First-principles data

Task: estimate the CHGNet 0.3.0 (machine-learned potential) result for ordered AlP₀.₅Sb₀.₅ [#156] (-1% uniaxial strain along [11-20]) (remark: without LO-TO splitting).
Answer: highest phonon wavenumber at q = 0 (without LO–TO splitting) 360 cm⁻¹

Q: What does MACE-MPA-0 (machine-learned potential) give for SnBi₂MgO₆ [#146] (remark: without LO-TO splitting)?
A: The highest phonon wavenumber at q = 0 (without LO–TO splitting) is 582 cm⁻¹.

Task: estimate the PET-OMat-S (machine-learned potential) result for RuFe₇ [#187] (remark: without LO-TO splitting).
Answer: highest phonon wavenumber at q = 0 (without LO–TO splitting) 282 cm⁻¹

Task: estimate the Tersoff (force field) result for high cristobalite (SiO₂) (-0.5% biaxial strain in the (111) plane) (remark: without LO-TO splitting).
Answer: highest phonon wavenumber at q = 0 (without LO–TO splitting) 1249 cm⁻¹
In experiments on unstrained SiO2 (P42/mnm), the highest zone-centre phonon is 966.2 cm⁻¹ (Raman).

Q: What does MACE-MPA-0 (machine-learned potential) give for ordered Sn₀.₅Si₀.₅O₂ [#65] (on the lattice of SnGeO4) (remark: without LO-TO splitting)?
A: The highest phonon wavenumber at q = 0 (without LO–TO splitting) is 735 cm⁻¹.

Task: estimate the MACE-MPA-0 (machine-learned potential) result for MgZnO2 [P3m1] (+2% biaxial strain in the (11-20) plane) (remark: without LO-TO splitting).
Answer: highest phonon wavenumber at q = 0 (without LO–TO splitting) 493 cm⁻¹

Q: What does PET-OMAD-S (machine-learned potential) give for half-Heusler CoTiAs (remark: without LO-TO splitting)?
A: The highest phonon wavenumber at q = 0 (without LO–TO splitting) is 280 cm⁻¹.

Q: What does DFT-PBE give for WNbO₄ [#65] (remark: without LO-TO splitting)?
A: The highest phonon wavenumber at q = 0 (without LO–TO splitting) is 658 cm⁻¹.

Task: estimate the MACE-MPA-0 (machine-learned potential) result for ordered PtNiSi₀.₅Ge₁.₅ [#6] (remark: without LO-TO splitting).
Answer: highest phonon wavenumber at q = 0 (without LO–TO splitting) 310 cm⁻¹

Task: estimate the MACE-MPA-0 (machine-learned potential) result for AgInO [#123] (remark: without LO-TO splitting).
Answer: highest phonon wavenumber at q = 0 (without LO–TO splitting) 248 cm⁻¹

Task: estimate the PET-MAD-S 1.6+D3(BJ) (machine-learned potential) result for InSc₂Y₃N₆ [#6] (remark: without LO-TO splitting).
Answer: highest phonon wavenumber at q = 0 (without LO–TO splitting) 627 cm⁻¹

Q: What does PET-MAD-S 1.6+D3(BJ) (machine-learned potential) give for a sheet of Al2SeS (on the lattice of Ga2SeS) (remark: without LO-TO splitting)?
A: The highest phonon wavenumber at q = 0 (without LO–TO splitting) is 459 cm⁻¹.

Q: What does DFT-PBE give for BiZnK₄As [#160] (+0.5% biaxial strain in the (10-10) plane) (remark: without LO-TO splitting)?
A: The highest phonon wavenumber at q = 0 (without LO–TO splitting) is 284 cm⁻¹.

Q: What does MACE-MPA-0 (machine-learned potential) give for PbHfLaKO₆ [#216] (remark: without LO-TO splitting)?
A: The highest phonon wavenumber at q = 0 (without LO–TO splitting) is 774 cm⁻¹.

Q: What does DFT-PBEsol give for ordered Sc₀.₄In₀.₂Al₀.₄N [#166] (remark: without LO-TO splitting)?
A: The highest phonon wavenumber at q = 0 (without LO–TO splitting) is 711 cm⁻¹.

Q: What does SevenNet-0 (machine-learned potential) give for Mn₃S₂Te [#156] (remark: not the ground state; without LO-TO splitting)?
A: The highest phonon wavenumber at q = 0 (without LO–TO splitting) is 290 cm⁻¹.

Q: What does MACE-MPA-0 (machine-learned potential) give for VZrH₃ [#63] (remark: doubtful: it relaxed to a cell whose proportions differ from the given one's by over 8%; without LO-TO splitting)?
A: The highest phonon wavenumber at q = 0 (without LO–TO splitting) is 1486 cm⁻¹.

Task: estimate the PET-MAD-S 1.6 (machine-learned potential) result for HfTiVN3 [P3m1] (remark: without LO-TO splitting).
Answer: highest phonon wavenumber at q = 0 (without LO–TO splitting) 589 cm⁻¹

Q: What does PET-MAD-S 1.6 (machine-learned potential) give for ordered AlP₀.₅As₀.₅ [#115] (remark: without LO-TO splitting)?
A: The highest phonon wavenumber at q = 0 (without LO–TO splitting) is 409 cm⁻¹.

Q: What does PBE+D3(BJ) give for InTe [#194] (-1.2% biaxial strain in the (0001) plane) (remark: without LO-TO splitting)?
A: The highest phonon wavenumber at q = 0 (without LO–TO splitting) is 206 cm⁻¹.

Q: What does PET-OMat-S (machine-learned potential) give for ordered W₀.₃₇₅Mo₀.₆₂₅N [#164] (remark: without LO-TO splitting)?
A: The highest phonon wavenumber at q = 0 (without LO–TO splitting) is 617 cm⁻¹.

Q: What does DFT-PBE give for NiHfSi [#216] (at 16 GPa) (remark: without LO-TO splitting)?
A: The highest phonon wavenumber at q = 0 (without LO–TO splitting) is 344 cm⁻¹.

Task: estimate the DFT-PBEsol result for TaCr₃CN₃ [#156] (remark: without LO-TO splitting).
Answer: highest phonon wavenumber at q = 0 (without LO–TO splitting) 750 cm⁻¹

Q: What does PBE+D4 give for rocksalt LiCl [#225] (+2% biaxial strain in the (001) plane) (remark: without LO-TO splitting)?
A: The highest phonon wavenumber at q = 0 (without LO–TO splitting) is 234 cm⁻¹.
In the lab, LiCl (Fm-3m) shows a highest zone-centre phonon of 201 cm⁻¹ (film, far-infrared transmission).

Task: estimate the PET-OMat-S+D3(BJ) (machine-learned potential) result for AlGaNP [#156] (remark: without LO-TO splitting).
Answer: highest phonon wavenumber at q = 0 (without LO–TO splitting) 692 cm⁻¹

Q: What does GFN1-xTB (tight binding) give for an isolated sheet of NbSe₂ (+3.6% biaxial strain in its plane) (remark: without LO-TO splitting)?
A: The highest phonon wavenumber at q = 0 (without LO–TO splitting) is 228 cm⁻¹.

Q: What does PET-OMAD-S (machine-learned potential) give for Li2O [Pn-3m] (remark: without LO-TO splitting)?
A: The highest phonon wavenumber at q = 0 (without LO–TO splitting) is 741 cm⁻¹.
When Li2O (antifluorite, Fm-3m) is measured, the highest zone-centre phonon is 520 cm⁻¹ (powder, Raman spectroscopy).

Task: estimate the MACE-MPA-0 (machine-learned potential) result for MoBaSb₂ [#139] (remark: without LO-TO splitting).
Answer: highest phonon wavenumber at q = 0 (without LO–TO splitting) 165 cm⁻¹

Task: estimate the DFT (LDA) result for K3Cl2I [P-6m2] (at 2 GPa) (remark: without LO-TO splitting).
Answer: highest phonon wavenumber at q = 0 (without LO–TO splitting) 218 cm⁻¹

Task: estimate the RPBE+D3 result for CuPt-ordered In₀.₅Ga₀.₅P [#160] (remark: without LO-TO splitting).
Answer: highest phonon wavenumber at q = 0 (without LO–TO splitting) 351 cm⁻¹
Experiment gives In0.5Ga0.5P (alloy, F-43m) a highest zone-centre phonon of 372 cm⁻¹ (infrared transmission).

Q: What does non-SCC DFTB (tight binding) give for wurtzite SiC (remark: without LO-TO splitting)?
A: The highest phonon wavenumber at q = 0 (without LO–TO splitting) is 785 cm⁻¹.
In the lab, SiC (3C (zinc blende), F-43m) shows a highest zone-centre phonon of 797.5 cm⁻¹ (292 K, FTIR reflectance).

Task: estimate the DFT-PBE result for NbTiGe2 [Cmmm] (remark: without LO-TO splitting).
Answer: highest phonon wavenumber at q = 0 (without LO–TO splitting) 277 cm⁻¹